SCAN+rVV10 run on monoclinic Cu2SiS3 [Cc], +3% biaxial strain in the (001) plane, other dimensions held finished: calculated smallest direct gap = 1.327 eV [lab value: unstrained Cu2SiS3 (Cc): band gap = 2.56 eV (powder)]
MS-B86bl run on F6PTl [R-3], on the lattice of TlAsF6 (remark: doubtful) finished: calculated smallest direct gap = 6.598 eV
LDA run on Ba2GeO6Zr [Fm-3m] finished: calculated smallest direct gap = 3.685 eV
evGW0@PBEsol run on wurtzite MgSe [P63mc] finished: calculated smallest direct gap = 4.276 eV [lab value: MgSe (zinc blende, F-43m): band gap = 4.05 eV (300 K)]
r²SCAN run on ordered Mg0.5Hg0.5S [P3m1], +2.25% uniaxial strain along [1-100] finished: calculated smallest direct gap = 0.879 eV
B3LYP run on ZnCdGa4O8 [C2/m], +2.4% shear strain between [001] and [010] finished: calculated smallest direct gap = 3.032 eV
r²SCAN run on Br6CdRbY [P312] finished: calculated smallest direct gap = 3.943 eV
HSE run on macedonite (O3PbTi) (remark: doubtful: it relaxed to a cell whose proportions differ from the given one's by over 8%) finished: calculated smallest direct gap = 3.975 eV
HSE run on S2Se4Sn2Ti [P-3m1] finished: calculated smallest direct gap = 0.822 eV
r²SCAN run on In2Ga3AlP6 [Pmm2] finished: calculated smallest direct gap = 1.638 eV
mBJ run on rock-salt CdS finished: calculated smallest direct gap = 3.076 eV [lab value: CdS (wurtzite, P63mc): band gap = 2.45 eV]
LDA run on CaHfN2 [P4/nmm] finished: calculated smallest direct gap = 1.651 eV